First-principles data

- InSbSe2Te in R3m, (0001) plane strained biaxially by +2%: PBE+D3(BJ) lattice constant a 4.204 Å, lattice constant c 27.35 Å, density 6.215 g/cm³, mean distance to the nearest neighbour 2.872 Å, shortest distance from Se to its first shell of neighbours 2.829 Å, longest distance from Se to its first shell of neighbours 3.017 Å
- InS in P6_3mc: r²SCAN calculated band gap 0.00 eV [lab value: InS (Pnnm): band gap 1.9 eV (single crystal, 300 K, optical measurements)]
- InSbSeTe2, 2D form: HSE03 calculated band gap 0.93 eV
- PtGe4 in Ccce: PBEsol calculated band gap 0.00 eV
- MnZn3 in Pm-3m: PBE (remark: not the ground state) density of states within about 0.2 eV of the Fermi level 0.582 states/eV per atom, mean Fermi velocity 5.071 10⁵ m/s, spin polarisation near the Fermi level -32.91 %, shear modulus (Hill average) 45.83 GPa, Young's modulus (Hill average) 117.5 GPa, elastic constant C11 123.3 GPa
- NiCu7 in Cmmm, pressurized to 8 GPa: EAM (force field) volume 11.1 Å³/atom
- SnSeTe, 2D form, both in-plane lattice constants changed by +3.6%: r²SCAN lowest optical phonon at the zone centre (negative if imaginary) 85.48 cm⁻¹
- NiCu2Zn in P4/mmm, +1.6% uniaxial deformation along [110]: revPBE density of states within about 0.2 eV of the Fermi level 0.287 states/eV per atom, mean Fermi velocity 6.341 10⁵ m/s